DFT results

[hybrid DFT (HSE06)] ScGe2SbS5, atomically thin sheet, uniaxially strained by -1% along a shortest lattice vector: calculated lowest direct bandgap = 1.210 eV
[SevenNet-0 (machine-learned potential)] WNbSi2 in Pmc2_1 (remark: without LO-TO splitting): highest optical phonon frequency at Γ = 373 1/cm
[DFT (PBE)] SiGe5Sb8 in Pm: DOS within ~0.4 eV of EF = 0.305 states/eV per atom
[DFT (r2SCAN)] LaYAl2O6 in R32: effective mass of electrons = 1.27 m₀
[PET-OMAD-S (machine-learned potential)] GeSb2Te4 in I-4m2: average volume per atom = 30.6 Å³ per atom
[DFT-LDA] BaMg14Ga in Amm2, (010) plane strained biaxially by -0.5%: average volume per atom = 23.1 Å³ per atom
[DFT (PBEsol)] stannite CuZn2GaS4, +0.75% axial strain in the [001] direction (remark: without LO-TO splitting): highest optical phonon frequency at Γ = 350 1/cm
[DFT (PBEsol)] Mo in Im-3m: average volume per atom = 15.3 Å³ per atom; vs lab value: volume 15.58 Å³/atom (diffraction)
[DFT (PBE)] Mg4CoCu in P6_222: ΔHf = -0.02 eV atom⁻¹
[DFT (r2SCAN)] Ba2LaSbO6 in R-3: ΔHf = -2.86 eV atom⁻¹
[DFT (PBEsol)] Ru2ZrN3 in I4/mmm: net magnetization = 0.20 μB per atom
[PBE+D3(BJ)] Mo2Se3Te in P3m1, -1% biaxial strain in the (0001) plane (remark: doubtful): static εr = 16.5
[DFT (PBE)] NbReSi4 in C2/m: lattice parameter along the a axis = 8.559 Å, unit-cell edge length b = 3.229 Å, c-axis length = 6.506 Å, ρ = 7.810 g/cm3, mean nearest-neighbor separation = 2.633 Å, β (conventional cell) = 112.2 °
[DFT (PBEsol)] Ti6TaVC4 in Cm: DOS within ~0.4 eV of EF = 0.649 states/eV per atom
[DFT (r2SCAN)] InAl5Sb6 in P3m1 (remark: doubtful: it includes the strain energy of another functional's geometry): ΔHf = -0.26 eV atom⁻¹
[RPBE] Zr2TaMoC4 in C2/m, (100) plane strained biaxially by +1.5%: DOS within ~0.2 eV of EF = 0.376 states/eV per atom
[PBE0@PBE] MgPbO2, atomically thin sheet: calculated lowest direct bandgap = 5.068 eV
[GLLB-SC] GeSiO4 in Cmmm: effective mass of electrons = 0.39 m₀
[DFT (PBE)] Fe7Co in Im-3m, -2% axial strain in the [110] direction: calculated band gap = 0.00 eV
[DFT (PBE)] LuAl3O6 in R3, -0.8% uniaxial strain along [1-100]: effective mass of electrons = 0.38 m₀
[PBEsol0] Sc3GaO6 in R3, +3% biaxial strain in the (11-20) plane, other dimensions held: calculated lowest direct bandgap = 6.681 eV
[PBE+D3(BJ)] t-Se: G_VRH = 20.17 GPa, VRH-averaged elastic modulus E = 49.25 GPa, elastic constant C11 = 38.73 GPa, elastic constant C12 = 9.97 GPa, elastic constant C13 = 28.32 GPa; vs lab value: shear modulus 9 GPa, Young's modulus 23.4 GPa (hexagonal, isotropic average of single-crystal elastic constants, ultrasonics), C11 18.7 GPa (hexagonal, single crystal, 300 K), C12 7.1 GPa (hexagonal, single crystal, 300 K), C13 26.2 GPa (hexagonal, single crystal, 300 K)
[DFT (PBE)] ReO3-type WO3, -3% axial strain in the [111] direction: calculated band gap = 0.63 eV; vs lab value: unstrained WO3 (P21/c): band gap 2.7 eV
[optB88-vdW] Ta5CrC6 in C2/m: ΔHf = -0.59 eV atom⁻¹